DFT results

Compound, Space group, System, Functional, Remark, Result, experimental value
HgMoF6, R-3m, -, HISS, -, atomic volume 29.4 Å³/atom, -
In2B4As3Sb3, P3m1, -, r2SCAN, -, lowest zone-centre optic mode frequency (negative when imaginary) 31.11 cm^-1, -
Y2Pt3PdSi2, P3m1, -, rev-vdW-DF2, -, calculated band gap E_g 0.00 eV, -
PbCd3Te4, Cm, -, r2SCAN, -, formation energy -0.47 eV per atom, -
HfTiPd2W2, Imm2, +2.25% uniaxial deformation along [010], HSE06, -, atomic volume 17.2 Å³/atom, -
GaInPSb, I2_12_12_1, -, M05-2X, -, calculated direct band gap 2.497 eV, -
kagome FeGe, -, +1.5% isotropic strain within the (10-10) plane, MACE-MPA-0 (machine-learned potential), -, atomic volume 14.5 Å³/atom, unstrained FeGe (P213): volume 12.89 Å³/atom (diffraction)
MgC2, P4_2/mnm, -, r2SCAN, -, calculated band gap E_g 2.90 eV, -
Ca4Mg2Sb3As, Cm, at the lattice parameters of Sr4Mg2Sb3As, r2SCAN, -, mean nearest-neighbour (NN) spacing 2.974 Å; average Ca-site bond length (first coordination sphere) 3.401 Å, -
Cu2CrS4, P-42m, +2% isotropic strain within the (001) plane, HSE06, -, calculated band gap E_g 1.13 eV, -
ZnLaLuSiO6, R3, -, BEEF-vdW, -, calculated band gap E_g 4.02 eV, -
tetragonal SiS2, -, -, PET-OMAD-S+D3(BJ) (machine-learned potential), -, atomic volume 20.2 Å³/atom, volume 21.34 Å³/atom (diffraction)
Zn2Sc6O, Fm-3m, -, MS0, -, density of states N(E) averaged over approximately E_F ± 0.2 eV 0.894 states/eV per atom, -
body-centered cubic Mo, -, "uniaxial ε_[110] = +1%, ε_⊥ = 0", r2SCAN, -, "density of states N(E) averaged over approximately E_F ± 0.2 eV 0.571 states/eV per atom; average band velocity magnitude at E_F 8.333 10⁵ m/s; Drude ħω_p (rms average over x, y and z) 8.551 eV; ρ × λ (directional average) 6.369 10⁻¹⁶ Ω m²; total energy per atom referenced to zero strain 2.222 meV per atom; uniaxial normal stress (compression negative) 4.283 GPa", "Mo (Im-3m): product of resistivity and mean free path 6.2 10⁻¹⁶ Ω m² (film, 295 K, by Fuchs' model, Fuchs-Sondheimer fit of resistivity against thickness); unstrained Mo (Im-3m): plasma energy 7.5 eV"
Pb2CdSnTe4, P2/m, -, PBEsol, -, G_Hill 21.91 GPa; E_VRH 56.99 GPa; Poisson's ratio ν_H in the Hill approximation 0.300; polycrystalline longitudinal sound velocity 3.155 km s⁻¹; transverse elastic wave velocity in the polycrystal 1.686 km s⁻¹; elastic-constant Debye temperature T_D 178.2 K, -
Ti8Zn3Pt, C2/m, -, PBEsol, -, atomic volume 15.6 Å³/atom, -
Mg3HgO4, Imm2, -, RS-DDH, -, calculated direct band gap 3.033 eV, -
Rh3As2, P-4m2, -, PBEsol, -, density of states N(E) averaged over approximately E_F ± 0.4 eV 0.579 states/eV per atom; frequency of the highest optical mode at Γ in the computed cell 287.2 cm^-1, -
Al2Cu, C2/c, -, rev-vdW-DF2, -, calculated band gap E_g 0.00 eV, "Al2Cu (Al2Cu type, I4/mcm): band gap 0 eV (a metal, no gap)"
BeCdGeS3O, P1, "+2% equibiaxial strain in (010), other strain components zero", MACE-MPA-0 (machine-learned potential), -, total energy per atom referenced to zero strain 6.303 meV per atom; avg. in-plane stress (+ = tension) 2.502 GPa, -
ScInTe2, R-3m, -, LDA, -, density of states N(E) averaged over approximately E_F ± 0.2 eV 0.240 states/eV per atom; average band velocity magnitude at E_F 2.576 10⁵ m/s, -
Ag2HgCl2Br2, C2, sheared by +3.38% between the [001] and [010] axes, LDA, -, calculated band gap E_g 1.05 eV, -
MgCd2HgSe4, I-42m, +2.4% isotropic strain within the (001) plane, HSE06, without LO-TO splitting, highest Γ-point phonon frequency 263 cm^-1, -
AgZnVO4, I-4, -, PBEsol, -, effective mass of electrons 1.35 m0, -
In4AlAs5, I-4m2, -, LC-ωPBE, -, calculated band gap E_g 4.99 eV, -
Nb3Mo4Cu, I4/mmm, -, vdW-DF-cx, doubtful: it includes the strain energy of another functional's geometry, formation energy 0.13 eV per atom, -
chalcopyrite CuBS2, -, +0.5% uniaxial deformation along [110], PET-OMat-S (machine-learned potential), -, atomic volume 14.2 Å³/atom, -
Ge2SiN4, Imma, -, PET-OMAD-S (machine-learned potential), -, "lattice thermal conductivity (κ_xx + κ_yy + κ_zz)/3 at 300 K 56.72 W/m-K; mean phonon thermal conductivity κ_ph at 300 K, excluding phonon-isotope scattering 61.47 W/m-K", -
In2Al2SbAs3, Cm, -, PET-OMat-S+D3(BJ) (machine-learned potential), -, formation energy -0.21 eV per atom, -
Co, Pm-3n, -, r2SCAN+rVV10, -, atomic volume 10.8 Å³/atom, Co (Fm-3m): volume 11.13 Å³/atom (diffraction)
Li3InAl2Se6, I-4, -, MACE-MPA-0 (machine-learned potential), -, G_Hill 17.42 GPa; E_VRH 44.43 GPa; C11 45.85 GPa; C12 20.42 GPa; C13 29.12 GPa; C33 51.17 GPa, -
BeHg2MgTe4, I-4, -, SCAN, doubtful: it includes the strain energy of another functional's geometry, formation energy -0.42 eV per atom, -